tungstenite (tungsten disulphide) in P63/mmc, #194 | PBE0@PBE | calculated minimum vertical band gap: 2.958 eV; vs lab value: smallest direct gap 1.97 eV (roughly, as the A exciton's energy, at an unstated temperature, by spectroscopic ellipsometry, on exfoliated multilayer flakes)
In2TeSe in R3m, #160 | r2SCAN+D3(BJ) (remark: without LO-TO splitting) | highest-frequency Γ mode without LO–TO splitting: 214 1/cm
ZrZn2Ga in P4/mmm, #123 | DFT-LDA | density of states within about 0.4 eV of the Fermi energy: 0.326 states/eV per atom
GeSi3 in Imm2, (010) surface, 12.8 Å film, hydrogen-capped | GGA-PBEsol | conduction band minimum below the vacuum level: 3.9 eV
hexagonal FeTe in P63/mmc, (10-10) surface, 14.3 Å film | GGA-PBE | density of states within about 0.2 eV of the Fermi energy: 1.073 states/eV per atom | degree of spin polarisation around EF: -34.71 % | maximum atom-resolved spin moment: 2.385 Bohr magnetons
Cd6S5Te in P3m1, #156 | GGA-PBEsol | a-axis lattice constant: 4.197 angstrom | length of lattice vector c: 20.66 angstrom
(110)-oriented LiAg2Cd surface in Fm-3m, #225, 9.1 Å thin film | PBEsol+D3(BJ) | WF: 4.0 eV
dinickel boride (Ni2B) in I4/mcm, #140 | GGA-PBE | volume per atom: 9 Å3/atom; vs lab value: volume 8.82 Å³/atom (diffraction)